Computed values

Crystal  Symmetry  System  Method  Remark  Result  measured
cubic Ag2O  Pn-3m  (111) surface, 5.4 Å film  WC  -  ionization potential (IP) 5.38 eV  -
Ba$_{2}$LaSbO$_{6}$  C2/m  -  DFT-PBEsol  -  V/N 16.0 Å3/atom  -
Ba$_{2}$MnSnO$_{6}$  P-3m1  -  PBEsol+U  -  maximum local spin moment 2.913 μ_B  -
SiO2  C2221  (110) surface, 4.4 Å film  HSE06@PBE  -  ionization potential (IP) 9.73 eV  SiO2 (amorphous): ionisation energy 9.4 eV
lutetium pyrosilicate  C2/m  (110)-oriented surface, 15.9 Å film  HSE06@PBE  -  calculated bandgap 5.90 eV  bulk Lu2Si2O7 (C2/m): optical gap 7.15 eV (10 K, exciton peak in synchrotron VUV luminescence excitation)
Te8Se  C2  (100) surface, 11.1 Å film  DFT-PBE  doubtful: it includes the strain energy of another functional's geometry  surface energy 0.07 J/m^2  -
ZrTaC$_{2}$  R-3m  Y substitutional on Zr, 1 in 7  DFT-PBE  -  unit-cell edge length a 3.244 Å; c 16.03 Å; average distance from the impurity site to the 6 nearest atoms 2.399 Å; volume change per atom 1.265 %  -
Cd  Fm-3m  -  SevenNet-0 (machine-learned potential)  -  V/N 22.7 Å3/atom  Cd (P63/mmc): volume 21.59 Å³/atom (diffraction)
Zr$_{2}$TiPtSi$_{4}$  Pm  -  DFT-PBEsol  doubtful: it includes the strain energy of another functional's geometry  formation enthalpy -0.76 eV atom⁻¹  -
ordered In$_{0.6}$Al$_{0.4}$As  Cm  Te substitutional on As (site 2 of 5), 1 in 15  DFT-PBEsol  -  calculated largest energy gap near the Fermi level 0.309 eV; calculated occupied-unoccupied gap 0.000 eV  -
Hf2ZrS6  P-31m  sheet, 4 layers  DFT-PBE  -  ionization potential (IP) 6.31 eV  -
BeZnO$_{2}$  I-42d  (110)-oriented surface, 9.0 Å film  DFT (LDA)  -  EA 4.00 eV  -